Calculated properties

AM05 run on Cu7Ge (Fm-3m) finished: calculated electronic band gap = 0.0 eV
r²SCAN+D3(BJ) run on RhBa4AsBrCl (P2/m), ε_[010] = +2%, uniaxial (remark: without LO-TO splitting) finished: ω_max(Γ) = 153 cm-1
WC run on Ta2NbV2N5 (P3m1) finished: near-Fermi-level density of states (DOS, window half-width ≈ 0.2 eV) = 0.108 states/eV per atom
DFT-PBEsol run on InSc4SiC2 (P-6m2), using the Sc4InGeC2 cell parameters finished: calculated electronic band gap = 0.0 eV
DFT-PBEsol run on V (Pm-3n) finished: volume per atom = 13 Å³ per atom; vs expt.: V (Im-3m): volume 13.85 Å³/atom (diffraction)
DFT (LDA) run on BeCdSe2 (Cm) (remark: doubtful: it includes the strain energy of another functional's geometry) finished: ΔHf = -0.6 eV per atom
DFT-PBEsol run on GaZr4C2P (P-6m2) finished: min. optical phonon freq. at Γ (imag. as negative) = 89.98 cm-1
PBEsol+SOC run on HfTi2In3 (P-3m1) finished: near-Fermi-level density of states (DOS, window half-width ≈ 0.2 eV) = 0.935 states/eV per atom
DFT-PBEsol run on YFrO2 (P63/mmc) finished: c13 = 34.42 GPa, c33 = 150.9 GPa, c44 = 21.06 GPa, Poisson's ratio (Voigt–Reuss–Hill average) = 0.291, polycrystalline longitudinal sound velocity = 4.319 km s⁻¹, polycrystalline shear wave velocity = 2.346 km s⁻¹
SG4 run on BiRb2Cs (Fm-3m) finished: calculated lowest direct band-gap energy E_dir = 0.400 eV
optB88-vdW run on Sn2Si3C3 (Pm), +0.5% (100) biaxial strain finished: near-Fermi-level density of states (DOS, window half-width ≈ 0.2 eV) = 0.186 states/eV per atom
rVV10 run on ε-InSe, ε_[0001] = +2.4%, uniaxial finished: volume per atom = 31 Å³ per atom
DFT (r2SCAN) run on Li2BeSnSe4 (I-4) finished: volume per atom = 23 Å³ per atom
vdW-DF2 run on SnY3Sb4 (Pm-3m) finished: volume per atom = 33 Å³ per atom
r²SCAN+rVV10 run on GaCuRhTi (F-43m), -2.4% (111) biaxial strain finished: volume per atom = 13 Å³ per atom
DFT (r2SCAN) run on HgCd3SSe3 (Amm2) finished: ΔHf = -0.6 eV per atom